Experiment gives Nb4AlC3 (P63/mmc) a shear modulus of 127 GPa, a Young's modulus of 306 GPa and a Poisson's ratio of 0.2 (413 MAX phase). Within rev-vdW-DF2, Nb4AlC3 (P63/mmc) is found to have a shear modulus of a randomly oriented polycrystal of 149 GPa, an isotropic Young's modulus of 366 GPa, an isotropic Poisson's ratio of 0.225, an elastic constant C11 of 431 GPa, an elastic constant C12 of 127 GPa and an elastic constant C13 of 134 GPa. Measurements on YbAs (Fm-3m) find a C11 of 250.5 GPa (NaCl structure, single crystal, Brillouin scattering) and a C12 of 147.8 GPa (NaCl structure, single crystal, Brillouin scattering). Within vdW-DF3-opt2, B1 ytterbium arsenide is found to have a shear modulus of a randomly oriented polycrystal of 32.7 GPa, an isotropic Young's modulus of 83.6 GPa, an isotropic Poisson's ratio of 0.280, an elastic constant C11 of 160 GPa, an elastic constant C12 of 14.9 GPa and an elastic constant C13 of 14.9 GPa. Experimentally, FeB (Pnma) has a Young's modulus of 343.23 GPa (293 K) and a Poisson's ratio of 0.15. β-FeB (Pnma) was studied in PBE+D3, where its shear modulus of a randomly oriented polycrystal equals 150 GPa, its isotropic Young's modulus equals 387 GPa, its isotropic Poisson's ratio equals 0.291, its elastic constant C11 equals 400 GPa, its elastic constant C12 equals 268 GPa and its elastic constant C13 equals 202 GPa. Experiment gives NaBrO3 (P213) a shear modulus of 16.69 GPa (cubic, single crystal, 300 K, Hill average of single-crystal constants, adiabatic, ultrasonic pulse), a Poisson's ratio of 0.263 (cubic, single crystal, 300 K, Hill average of single-crystal constants, adiabatic, ultrasonic pulse), a C11 of 54.5 GPa (cubic, single crystal, 298 K) and a C12 of 19.1 GPa (cubic, single crystal, 298 K). Within HSE06+D3, NaBrO3 (sodium bromate) (P213, No. 198) is found to have a shear modulus of a randomly oriented polycrystal of 20.2 GPa, an isotropic Young's modulus of 50.7 GPa, an isotropic Poisson's ratio of 0.253, an elastic constant C11 of 65.7 GPa, an elastic constant C12 of 18.4 GPa and an elastic constant C13 of 18.4 GPa. In experiments on RbF (Fm-3m), the shear modulus is 13 GPa (rocksalt), the Young's modulus is 33.35 GPa (NaCl structure, polycrystal, 298 K, Voigt-Reuss-Hill average of single-crystal constants, from single-crystal elastic constants), the Poisson's ratio is 0.299 (NaCl structure, polycrystal, 298 K, Voigt-Reuss-Hill average of single-crystal constants, from single-crystal elastic constants), the C11 is 57 GPa (rock salt, single crystal) and the C12 is 14 GPa (295 K). Within BLYP, rock-salt RbF (Fm-3m) is found to have a shear modulus of a randomly oriented polycrystal of 13.0 GPa, an isotropic Young's modulus of 32.9 GPa, an isotropic Poisson's ratio of 0.265, an elastic constant C11 of 45.5 GPa, an elastic constant C12 of 12.2 GPa and an elastic constant C13 of 12.2 GPa. Na2Mg(CO3)2 (R-3) was studied in rVV10, where its shear modulus of a randomly oriented polycrystal equals 39.0 GPa, its isotropic Young's modulus equals 99.7 GPa, its isotropic Poisson's ratio equals 0.278, its elastic constant C11 equals 179 GPa, its elastic constant C12 equals 49.4 GPa and its elastic constant C13 equals 34.3 GPa. In experiments on LiAlSi2O6 (C2/c), the shear modulus is 72 GPa (spodumene, single crystal, 298 K, isotropic average) and the Poisson's ratio is 0.26 (spodumene, isotropic Voigt-Reuss-Hill average from single-crystal elastic constants). In experiments on LiAlSi2O6 (keatite type, P41212), the Young's modulus is 118 GPa (ceramic). Within DFT-r2SCAN, LiAlSi2O6 (C2/c, No. 15) is found to have a shear modulus of a randomly oriented polycrystal of 85.4 GPa, an isotropic Young's modulus of 215 GPa, an isotropic Poisson's ratio of 0.257, an elastic constant C11 of 229 GPa, an elastic constant C12 of 96.9 GPa and an elastic constant C13 of 106 GPa. skutterudite iridium triarsenide was studied in SCAN, where its shear modulus of a randomly oriented polycrystal equals 99.8 GPa, its isotropic Young's modulus equals 245 GPa, its isotropic Poisson's ratio equals 0.228, its elastic constant C11 equals 295 GPa, its elastic constant C12 equals 77.4 GPa and its elastic constant C13 equals 77.4 GPa. CeCoIn5 (P4/mmm, No. 123) was studied in RPBE, where its shear modulus of a randomly oriented polycrystal equals 35.9 GPa, its isotropic Young's modulus equals 89.3 GPa, its isotropic Poisson's ratio equals 0.243, its elastic constant C11 equals 107 GPa, its elastic constant C12 equals 30.8 GPa and its elastic constant C13 equals 34.5 GPa. In experiments on Ti2AlC (P63/mmc), the shear modulus is 118 GPa (polycrystal, ultrasonic speeds of sound), the Young's modulus is 277 GPa (MAX phase) and the Poisson's ratio is 0.19 (polycrystal, ultrasonic speeds of sound). Within vdW-DF2, H-phase Ti2AlC is found to have a shear modulus of a randomly oriented polycrystal of 102 GPa, an isotropic Young's modulus of 240 GPa, an isotropic Poisson's ratio of 0.176, an elastic constant C11 of 268 GPa, an elastic constant C12 of 53.4 GPa and an elastic constant C13 of 54.9 GPa. In the lab, RbCl (Fm-3m) shows a shear modulus of 7.75 GPa (rock salt, 298 K, Hill average of single-crystal elastic constants, ultrasonic pulse), a Young's modulus of 21 GPa (cubic, polycrystal, 293 K), a Poisson's ratio of 0.29 (cubic, polycrystal, 293 K), a C11 of 36.46 GPa and a C12 of 6.2 GPa (single crystal, 300 K). Within rev-vdW-DF2, rock-salt RbCl (Fm-3m) is found to have a shear modulus of a randomly oriented polycrystal of 8.61 GPa, an isotropic Young's modulus of 22.1 GPa, an isotropic Poisson's ratio of 0.285, an elastic constant C11 of 43.1 GPa, an elastic constant C12 of 4.2 GPa and an elastic constant C13 of 4.2 GPa. In experiments on MgSiO3 (R-3), the shear modulus is 132 GPa (ilmenite, 298 K, Voigt-Reuss-Hill average), the Poisson's ratio is 0.24 (akimotoite), the C11 is 472 GPa (ilmenite, single crystal), the C12 is 168 GPa (ilmenite, single crystal) and the C13 is 70 GPa (ilmenite structure, 298 K). In experiments on MgSiO3 (phase not stated), the Young's modulus is 90 GPa (ceramic). akimotoite (magnesium metasilicate) (R-3, No. 148) was studied in DFT-PBE, where its shear modulus of a randomly oriented polycrystal equals 117 GPa, its isotropic Young's modulus equals 291 GPa, its isotropic Poisson's ratio equals 0.243, its elastic constant C11 equals 416 GPa, its elastic constant C12 equals 139 GPa and its elastic constant C13 equals 68.7 GPa.